formula, space group, case, theory, remark, result, experiment
ZrMo2SiC4, "P3m1, no. 156", -, DFT (r2SCAN), -, volume 13 Å³ per atom, -
CsNaPb2Br6, R3, "neutral Li interstitial, 30-atom cell, from the pure elements", mBEEF, doubtful: it includes the strain energy of another functional's geometry, formation energy -0.6 eV, -
TaAu, -, "(101) thin film, thickness ≈ 12 Å, indexed as {111} in the underlying cubic cell, V substituted for the outermost Ta", hybrid DFT (HSE06), -, computed band gap 0.0 eV, -
Hf3TiNi2Si4, "Amm2, no. 38", -, DFT (r2SCAN), -, mean distance from Hf to its 15 nearest neighbours 2.954 Å, -
TiCoAl4, "Amm2, no. 38", "neutral vacancy on the Ti sublattice, supercell size: 36 atoms, reference: pure elements", vdW-DF2, doubtful: it includes the strain energy of another functional's geometry, formation energy 0.9 eV, -
MnNi3S4, "P-43m, no. 215", "Se incorporated on the S sublattice, 1/16 substitution", hybrid DFT (HSE06), -, substitution energy 0.2 eV, -
LiNbO3-type ZnPbO3, R3c, "neutral Pb vacancy, 40-atom cell, from the pure elements", DFT (r2SCAN), -, formation energy 8.4 eV, -
Ti4ZnN2, Cmcm, "neutral C interstitial, 42-atom cell", mBEEF, -, density of states within about 0.4 eV of the Fermi level 0.425 states/eV per atom, -
Nb6Mo5Rh, C2/m, "neutral Mo vacancy (site 3 of 3), 24-atom cell, from the pure elements", DFT (LDA), doubtful: it includes the strain energy of another functional's geometry, formation energy 3.0 eV, -
Sr2Ag2ZrSe2S3, "C2/m, no. 12", -, DFT (PBEsol), -, formation energy -1.3 eV per atom, -
AcScO3, "R-3c, no. 167", "neutral vacancy on the Ac sublattice, 40-site supercell", DFT (r2SCAN), -, computed widest gap near the Fermi level 4.659 eV; computed gap between filled and empty levels 0.000 eV, -
ZrNiSi, "P4/nmm, no. 129", "Al incorporated on the Ni sublattice, 1/8 substitution", SOGGA, -, substitution energy 0.6 eV, -
Ag4Br3I, "I-42m, no. 121", -, DFT (r2SCAN), -, computed widest gap near the Fermi level 1.559 eV; computed gap between filled and empty levels 1.559 eV, "AgBr0.75I0.25 (alloy, Fm-3m): band gap = 2.45 eV (4.2 K, analysis of the indirect optical absorption edge)"
Rb2PdO2, Immm, "(010) surface, 9.2 Å film", hybrid DFT (HSE06), -, computed band gap 1.3 eV, -
TiCu3Al2(10-10), "P6_3/mmc, no. 194", d_slab = 3.5 Å, DFT (r2SCAN), -, surface energy 1.9 J/m², -
MgNi2Ga, -, "(110) thin film, thickness: approx. 8 Å", mBEEF, -, work function 4.4 eV, -
Pd7Au, "Fm-3m, no. 225", -, rev-vdW-DF2, -, density of states within about 0.4 eV of the Fermi level 1.528 states/eV per atom, -
HfTiSe4, C2/m, "sheet, 1 layer", HSE12, -, computed band gap 0.9 eV, -
FeNi2(10-10), "P-62m, no. 189", d_slab = 5.9 Å, DFT (r2SCAN), -, work function 4.8 eV, -
HfP2O6ClF, "P3m1, no. 156", -, MS2, doubtful, electron effective mass 1.07 electron masses, -
orthorhombic Sb2Se3, -, "P incorporated on the Se sublattice (3-fold site), 1/24 substitution", r²SCAN+D3(BJ), -, lattice constant a 12.11 Å; lattice constant b 3.965 Å; lattice constant c 11.40 Å; mean distance from the doped site to its 3 nearest neighbours 2.594 Å; change in volume per atom -0.829 %, -
Co3Ge2(10-11), "R-3m, no. 166", d_slab = 12.5 Å, DFT (PBEsol), -, surface energy 1.8 J/m², -
TiMo2NbSe8, "Pmm2, no. 25", "Te incorporated on the Se sublattice (next to 1 Mo and 2 Ti), 1/16 substitution", rVV10, -, density of states within about 0.4 eV of the Fermi level 0.662 states/eV per atom, -
BaY4In5(110), "P4/mmm, no. 123", d_slab = 10.7 Å, DFT (r2SCAN), -, work function 3.3 eV, -